DFT results

DFT-PBE predicts that the titanium vanadium molybdenum nitride Ti2VMoN4 (No. 8) (+3.6% biaxial strain in the (010) plane) has a volume of 10.1 Å³ per atom.
MACE-MPA-0 (machine-learned potential) gives intermetallic ScNi5 (No. 191) a volume of 12.9 Å³ per atom. Measurements on ScNi5 (P6/mmm) find a volume of 12.34 Å³/atom (diffraction).
DFT-PBE predicts that HfSiO4 (No. 216) has a volume of 23.3 Å³ per atom. When HfSiO4 (I41/amd) is measured, the volume is 10.73 Å³/atom (diffraction).
SevenNet-0 (machine-learned potential) predicts that intermetallic Ta6Mo (No. 12) (+3% uniaxial strain along [010]) has a volume of 17.9 Å³ per atom.
SevenNet-l3i5 (machine-learned potential) gives the barium zirconium oxide Ba3Zr2O7 (No. 139) a volume of 16.7 Å³ per atom.
rigid-ion Morse (force field) gives CaSrTi2O6 (P4/mmm) (at 3 GPa) a volume of 11.5 Å³ per atom.
PET-MAD-S 1.6 (machine-learned potential) gives the hafnium tantalum molybdenum carbide HfTaMoC3 (No. 164) a volume of 11.3 Å³ per atom.
PET-OMAD-S (machine-learned potential) predicts that ordered Ba0.75Sr0.25MoO4 (No. 1) (+0.75% biaxial strain in the (010) plane) has a volume of 16.0 Å³ per atom.